compound; space group; case; functional; remark; magnetic moment per atom [μ_B/atom]; experiment
Ni3Pd; P-6m2; -; revPBE; -; 0.6; Ni0.75Pd0.25 (alloy, Fm-3m): saturation moment per atom 0.59 μB
tetragonal mercury zinc chromium oxide HgZnCrO4; P4_322, tetragonal; -; r²SCAN; -; 0.3; -
trigonal S1 Se3 V2; P3m1, trigonal; -; vdW-DF-cx; -; 0.3; -
orthorhombic tin molybdenum oxide SnMoO4; Cmmm, orthorhombic; (001) in-plane biaxial strain of +0.5%; GGA-PBE; -; 0.3; -
tetragonal lead manganese cadmium oxide Pb2MnCdO4; P4/mmm, tetragonal; -; GGA-PBE; -; 0.0; -
CrVO4-type iron phosphate; -; in the ferromagnetic phase; LDA; -; 0.7; -
rock-salt manganese telluride; Fm-3m, cubic; -; LDA; not the ground state; 1.9; -
tetragonal cadmium iron oxide CdFeO2; P4/mmm, tetragonal; -; LDA (VWN); -; 0.8; -
Rb4Cu3VF12; I4/mmm; -; r²SCAN; -; 0.0; -
hexagonal intermetallic TiZn2; P6_3/mmc, hexagonal; -; LAK; -; 0.5; -
Mn3FeF10; P21/c; -; PBE+U; -; 1.4; -
trigonal vanadium tin selenide VSnSe4; P-3m1, trigonal; uniaxial strain ∥ [11-20]: +1.5%, transverse dimensions constant; LDA; -; 0.2; -
tetragonal barium titanium ruthenium oxide Ba2TiRuO6; P4/mmm, tetragonal; +1.5% (100) biaxial strain, out-of-plane dimension fixed; GGA-PBE; doubtful; 0.1; -
PtNi2; Immm; -; rSCAN; -; 0.7; -
CoCu; P-6m2; on the lattice of CoPd; r²SCAN; -; 0.9; -
orthorhombic magnesium cobalt manganese oxide Mg2CoMnO5; Ima2, orthorhombic; -; PBE+U; -; 0.0; -
tetragonal titanium tantalum oxide TiTaO4; P-42_1m, tetragonal; (001) in-plane biaxial strain of -1.5%; SCAN; -; 0.2; -
Sr2PbRuO6; I4/m; -; GGA-PBEsol; -; 0.2; -
FeSe; Fm-3m; -; RPBE; not the ground state; 1.6; -
double perovskite barium iron molybdate; -; at 6 gigapascals; GGA-PBE; -; 0.4; Ba2FeMoO6 (Fm-3m) at ambient pressure: saturation moment per atom 0.36 μB (powder, SQUID magnetometry)
tetragonal niobium vanadium oxide NbVO4; I4_1md, tetragonal; uniaxial strain ∥ [001]: -4.5%; GGA-PBEsol; -; 0.3; -
monoclinic barium magnesium nickel fluoride Ba4Mg3NiF16; Cm, monoclinic; -; PBE+U; -; 0.1; -
orthorhombic intermetallic MnFePt2; Pmmm, orthorhombic; -; PW91; -; 0.0; -
LuNiF6; P42/mcm; -; r²SCAN; -; 0.4; -
orthorhombic intermetallic CoCu2Ni; Cmmm, orthorhombic; at the lattice parameters of CoPt2Ni; GGA-PBEsol; -; 0.6; -
tetragonal intermetallic RbMnBi; P4/nmm, tetragonal; -; HSE; -; 0.0; -
tetragonal potassium gadolinium cobalt oxide KGdCo2O6; P4/mmm, tetragonal; -; GGA-PBEsol; -; 1.1; -
monoclinic Li3 Ni2 O6 Sb1; C2/m, monoclinic; -; PBE+U; -; 0.3; -
HfZrCo6B; P4mm; -3.6% biaxial strain in the (100) plane; WC; -; 0.3; -
tetragonal dysprosium niobium sulfide DyNbS4; I-4m2, tetragonal; at 3 gigapascals; GGA-PBE; -; 0.8; -
post-perovskite sodium nickel fluoride; -; -; HSE; -; 0.4; NaNiF3 (phase not stated): saturation moment per atom 0.0118 μB (in a saturating field, 77 K, weak ferromagnetic moment of canted antiferromagnet)
cubic manganese titanium oxide MnTi2O4; Fd-3m, cubic; -; GGA-PBEsol; -; 0.5; -